Computed values

Hf2PtSi2 (space group P4/mbm), neutral missing Pt atom (VPt), 40-atom cell by DFT (r2SCAN) -> average outward relaxation of the first-neighbor shell around the defect -0.103 Å, maximum host-atom displacement 0.103 Å
AlPdV6 (space group Pm-3), neutral missing vanadium atom (Va_V), 32-atom cell, from the pure elements by DFT (PBEsol) -> energy of formation 2.43 eV
Cu2Sb2Se5 (space group C2/m), 2D slab, 1 layer by vdW-DF2 -> electron work function 5.88 eV
tetragonal Si2Y, substitutional Ag on the Y site (AgY), 1 in 18 by PET-OMat-S (machine-learned potential) -> substitutional energy 3.66 eV
As2CrCuSr (space group I-4m2), (100) surface, 8.0 Å film by r²SCAN+rVV10 -> density of states N(E) averaged over approximately EF ± 0.2 eV 0.335 states/eV per atom, spin polarisation of the electronic states near the Fermi level 99.99 %, maximum local spin moment 3.388 μ_B
BaO3Zr (space group I4/mcm), substitutional Pt on the Zr site (PtZr), 1 in 8 by RS-DDH -> calculated maximum gap around the Fermi energy 4.296 eV, calculated electronic gap between occupied and empty levels 4.296 eV [measured: undoped BaO3Zr (cubic perovskite, Pm-3m): band gap = 5.3 eV]
BaGe2Rh3 (space group P6/mmm), substitutional As on the Ge site (AsGe), 1 in 12 by HSEsol -> density of states N(E) averaged over approximately EF ± 0.4 eV 0.249 states/eV per atom
Ag2Au10La (space group P-1), neutral missing Ag atom (VAg) (site 2 of 2), 26-atom cell, from the pure elements by DFT (r2SCAN) -> energy of formation 0.52 eV
AsCa2NZn (space group P21/m), (100) surface, 6.3 Å film by SOGGA -> calculated electronic band gap 0.35 eV
Al4Mn5Ta (space group P4/mmm), (110) surface, 8.4 Å film by DFT (r2SCAN) -> density of states N(E) averaged over approximately EF ± 0.2 eV 0.575 states/eV per atom, spin polarisation of the electronic states near the Fermi level -25.81 %, maximum local spin moment 3.720 μ_B
InZr7 (space group Fm-3m), neutral H at an interstitial site (H_i), 32-atom cell, In-rich by PET-MAD-S 1.6 (machine-learned potential) -> energy of formation -0.76 eV
C2TaZr (space group P4/nmm), (100) surface, 6.4 Å film by vdW-DF-cx (remark: doubtful: it includes the strain energy of another functional's geometry) -> surface formation energy 3.73 J m⁻²
scheelite-type CaMoO4 (space group I41/a), (101) surface, 14.2 Å film by DFT (PBEsol) -> calculated direct band gap 3.529 eV [measured: bulk CaMoO4 (tetragonal scheelite, I41/a): band gap = 4.5 eV (single crystal, optical absorption)]
ordered Hf0.5Zr0.5SSe (space group C2/m), 2D slab, 3 layers by r²SCAN+D3(BJ) -> harmonic average of the effective mass of holes over crystal directions 0.234 m_e
WMoCr, (100) film, about 9 Å thick (on the ordered crystal's own axes), with V for the outermost Cr by DFT (PBEsol) -> average nearest-neighbor distance 2.536 Å, thickness t measured between outermost atomic centres 7.488 Å, separation between a replacement atom and the closest atom in the rest of the thin film 2.440 Å
Sn4Sr3Zn2 (space group C2/m), (110) surface, 8.7 Å film by DFT (r2SCAN) -> density of states N(E) averaged over approximately EF ± 0.2 eV 0.444 states/eV per atom
AlCo2Si2 (space group P-3m1), substitutional Ge on the Si site (GeSi), 1 in 18 by BEEF-vdW -> substitutional energy 0.72 eV
Al3CoNiRu (space group P4mm), substitutional Pb on the Al site (PbAl) (next to 6 Al, 4 Co and 4 Ni), 1 in 12 by GAM -> density of states N(E) averaged over approximately EF ± 0.4 eV 0.498 states/eV per atom, spin polarisation of the electronic states near the Fermi level -1.37 %, total spin moment per cell 1.228 μ_B, maximum local spin moment 0.435 μ_B
BeMg3S4 (space group I-42m) by SG4 -> volume per atom 20.0 A^3/atom
AlCe2Ru2 (space group Cmce), (110) surface, 10.1 Å film by HSEsol -> calculated electronic band gap 0.00 eV
ReSiTa (space group P31m) by optB86b-vdW -> density of states N(E) averaged over approximately EF ± 0.4 eV 0.578 states/eV per atom
Cu3Ga6La2 (space group P-62m), (10-10) surface, 13.1 Å film by DFT (r2SCAN) (remark: doubtful: the cells may differ in a second way, such as a distortion that only some of them made, so their differences needn't come from the stated change) -> electron work function 3.49 eV
ordered LiAl0.5Ga0.5Te2 (space group I-4) by r²SCAN+D3(BJ) -> harmonic average of the effective mass of holes over crystal directions 0.420 m_e
GaMg2O8Sc3 (space group Cm), substitutional S on the O site (SO) (site 5 of 8), 1 in 16 by DFT (r2SCAN) -> a-axis length 17.68 Å, b-axis lattice constant 3.356 Å, c-axis lattice parameter 5.804 Å, ⟨dNN⟩ (dopant site, 4-fold coordination) 2.429 Å, volume change per atom 4.750 %